Calculated properties

AgSbS16F6 (space group #15), pressure: 1.5 GPa
functional: DFT-LDA
theoretical min. direct gap: 1.952 eV

SrAsP2 (space group P-1), on the lattice of BaAsP2
functional: HSE06 hybrid DFT
theoretical min. direct gap: 1.651 eV
isotropic shear modulus μ (Hill approximation): 17.29 GPa
Young's modulus E in the Hill approximation: 43.16 GPa
Voigt-Reuss-Hill Poisson ratio ν_VRH: 0.248
longitudinal wave velocity of the polycrystalline aggregate: 3.778 km s⁻¹
speed of sound (shear waves, polycrystal): 2.186 km s⁻¹

Ir4As4TeS3 (space group #146)
functional: r2SCAN meta-GGA
theoretical min. direct gap: 1.784 eV

molybdenum(IV) selenide (space group #187), pressure: 4 GPa
functional: DFT-LDA
theoretical min. direct gap: 1.571 eV
experiment: MoSe2 (P63/mmc) at ambient pressure: smallest direct gap = 1.47 eV (single crystal, optical absorption)

Ruddlesden-Popper dibarium stannate (space group #139), ε_[110] = +2%, uniaxial
functional: SCAN
theoretical min. direct gap: 3.629 eV

Ca2La3YO8 (space group Amm2)
functional: HSE06 hybrid DFT
theoretical min. direct gap: 3.979 eV
median optical excitation energy: 8.996 eV

wurtzite ZnO (space group P63mc), -2.4% biaxial strain in the (10-10) plane
functional: r2SCANh
theoretical min. direct gap: 2.107 eV
experiment: unstrained ZnO (wurtzite, P63mc): band gap = 3.37 eV (bulk)

Sn4TeS7 (space group #156), +3% equibiaxial strain in (0001)
functional: r2SCAN-L
theoretical min. direct gap: 1.188 eV

BaPb2Te2Se (space group #71), keeping the SrPb2Te2Se lattice
functional: r2SCAN meta-GGA
theoretical min. direct gap: 1.612 eV

Al2SeS (space group #160)
functional: LDA (VWN)
theoretical min. direct gap: 2.179 eV

MoF6 (space group Pnma), +1.5% uniaxial strain along [001]
functional: HSE06+D3(BJ)
theoretical min. direct gap: 5.783 eV

KLuO2 (space group P63/mmc), at 20 GPa
functional: PBEsol0
theoretical min. direct gap: 6.578 eV